Calculated properties

Compound & Space group & System & Theory & Remark & Result & lab value \\
\hline
Bi1 Na2 Te4 Y1 & P2/m & - & PET-OMAD-S+D3(BJ) (machine-learned potential) & - & lowest zone-centre optic mode frequency (negative when imaginary) 29.25 1/cm & - \\
FrCdCl3 & P63/mmc & - & r2SCAN+SOC & - & V/N 31.6 Å³/atom & - \\
Al1 As4 B1 Ga1 In1 & Pm & at 1.5 GPa & PBEsol & without LO-TO splitting & highest-frequency Γ mode without LO–TO splitting 583 1/cm & - \\
Ag1 Mg5 & R32 & - & LDA (VWN) & - & mean density of states in a window of roughly ±0.2 eV centred on E$_{F}$ 0.303 states/eV per atom & - \\
Cu1 Nb1 O3 & C2/m & +3% biaxial strain in the (100) plane & AM05 & - & calculated minimum direct band gap 1.113 eV & unstrained Cu1 Nb1 O3 (C2/m): smallest direct gap = 2.09 eV (powder, diffuse reflectance) \\
ordered Nb$_{0.4}$Ta$_{0.6}$ & C2/m & - & PBEsol+DMFT & - & largest persistent d-electron local moment in the paramagnet 0.128 Bohr magnetons; largest equal-time local magnetic moment of any d shell 1.732 Bohr magnetons; mass enhancement m*/m 1.047 & - \\
Ir1 Si1 Ta1 & F-43m & -0.75% biaxial strain in the (001) plane & WC & - & V/N 17.1 Å³/atom & unstrained Ir1 Si1 Ta1 (Pnma): volume = 14.64 Å³/atom (diffraction) \\
Cu1 In1 Ni2 & P4/mmm & - & r²SCAN & - & V/N 12.9 Å³/atom & - \\
Hf1 O8 Sr6 & Fm-3m & - & PBEsol & - & calculated bandgap 3.70 eV & - \\
Ag1 Co1 Pt1 Sc1 & Pmmm & - & PBEsol & - & magnetic moment 0.19 μB/atom & - \\
Na1 O2 Sb1 & C2/c & - & PBEsol & - & electron effective mass m* 0.40 mₑ & - \\
ordered Lu$_{2}$Pt$_{2}$Al$_{0.5}$Ga$_{0.5}$ & C2/m & - & MACE-MPA-0 (machine-learned potential) & - & transverse sound velocity v$_{t}$ of the polycrystalline aggregate 1.717 km/s; Debye temperature derived from elastic moduli 211.9 K & - \\